Computed values

r²SCAN predicts that O-site S (S_O) in FrBe₂BO₃F₂ [R32] (1 out of 12) has a unit cell dimension a of 4.577 Å, a c lattice constant of 21.75 Å, an average distance from the dopant atom to the nearest neighboring atom of 1.768 Å and a ΔV/V (per-atom volumes) of 3.517 %.

When AuTe2Cl (Cmcm) is measured, the volume is 26.16 Å³/atom (diffraction). r2SCAN+D3(BJ) predicts that AuTe₂Cl [P1] has an atomic volume of 28.2 Å3/atom.

LDA predicts that a neutral Si interstitial in SnSi6 [C2/m] (42-atom cell) has a computed HOMO-LUMO energy gap ΔE_HL of 0.000 eV.

PBEsol gives W-site vanadium (site 2 of 2) in copper bismuth tungsten oxide (CuBiW₂O₈) [P1] (1 out of 8) a total spin magnetic moment of the cell of 1 μB and a highest spin moment of any atom of 0.197 μB.

r²SCAN predicts that ordered Mg₀.₂Cd₀.₂Zn₀.₆Te [Imm2] has a computed minimum vertical band gap of 1.754 eV.

r2SCAN+D3(BJ) gives an ultrathin sheet of ZrSeTe [P6₃mc] (3-layer slab) an ionization potential (IP) of 5.01 eV.

HSE06 predicts that a (100) film of YNi2Zn4 (about 10 Å thick (on the ordered crystal's own axes), with Hg for the outermost Zn) has a computed VBM–CBM gap of 0.00 eV.

r²SCAN gives the (110) surface of half-Heusler LiZnAs [F-43m] (12.5 Å film) a γ_surf of 0.58 J/m².

r²SCAN gives Te-site Se (Se_Te) in La₂NTe [Cccm] (1 out of 8) an electronic density of states near the Fermi level (within about 0.4 eV) of 0.512 states/eV per atom.

PBEsol gives a (100)-oriented surface of Cs₄TeHI [I4mm] (11.3 Å thin film) a computed minimum vertical band gap of 1.567 eV.

Experiment gives PuSb (Fm-3m) a saturation moment per atom of 0.34 μB (single crystal, 5 K, SQUID magnetization). HSE06 predicts that rock salt PuSb has a magnetic moment per atom of 2.54 μ_B/atom.

MS-B86bl predicts that a neutral Pb-on-Ba antisite defect (Pb_Ba) (site 1 of 2) in barium titanium lead oxide (Ba₃Ti₂PbO₉) [Amm2] (30-atom supercell, referenced to the pure elements) (remark: doubtful: it includes the strain energy of another functional's geometry) has a defect formation enthalpy ΔH_f of 4.28 eV.